Computed values

crystal  symmetry  case  lab value  theory  remark  result
(10$\bar{1}$0)-oriented hexagonal Ti$_2$Ge surface  P$\bar{6}$2m  film thickness 11.9 Å  -  LDA  doubtful: it includes the strain energy of another functional's geometry  surface energy 2.55 J m-2
tetragonal MgCdZn$_2$Te$_4$  I$\bar{4}$  -  -  GW (G₀W₀@r2SCAN)  -  calculated max. energy gap near E$_F$ 2.481 eV; calculated E$_{LUMO}$ − E$_{HOMO}$ 2.481 eV
CoNiCu2  P3m1  -  -  SevenNet-l3i5 (machine-learned potential)  -  Voigt–Reuss–Hill shear modulus 54.01 GPa; Hill Young's modulus E$_H$ 147.2 GPa; stiffness matrix element C11 263.0 GPa; stiffness matrix element C12 161.9 GPa; stiffness matrix element C13 116.4 GPa; stiffness matrix element C33 292.8 GPa
tetragonal ZrPt$_7$Si$_2$  I4/mmm  -  -  PBEsol  -  formation energy per atom -0.90 eV/atom
monoclinic Rb$_2$VSe$_5$  C2  -  -  HSE06  not the ground state  formation energy per atom -0.90 eV/atom
orthorhombic PNF$_2$  Cmc2$_1$  -  a = 8.69, b = 5.38, c = 4.86 Å (217 K, X-ray fibre diffraction, on the paper's own axes)  HSE06+D3  -  c lattice constant 4.989 Å
(001)-oriented cubic Na$_3$NbSe$_4$ surface  I$\bar{4}$3m  film thickness 11.0 Å  -  PET-OMAD-S (machine-learned potential)  -  surface energy 0.21 J m-2
tetragonal Mg$_2$Pt$_9$Ag  P4/mmm  Zn$_{Mg}$ center, 1/4 substitution  -  HSE06  -  substitution energy E$_{sub}$ 0.99 eV
rhombohedral CuGaSn  R$\bar{3}$m  -  -  HSE06  -  calculated bandgap energy 0.00 eV
(11$\bar{2}$0)-oriented rhombohedral Ti$_4$C$_3$Bi surface  R$\bar{3}$m  film thickness 7.9 Å  -  mBEEF  doubtful: it includes the strain energy of another functional's geometry  surface energy 2.23 J m-2
SnGe2SiSe8  P2  In substituting for Ge (site 2 of 2), 1 in 8  -  r2SCAN  -  net μ$_{spin}$ per cell 0.933 μ_B; maximum local spin moment 0.076 μ_B
cubic Mn$_2$CoIn  F$\bar{4}$3m  Ni$_{Co}$ center, 1/8 substitution  -  r2SCAN  doubtful  substitution energy E$_{sub}$ -0.28 eV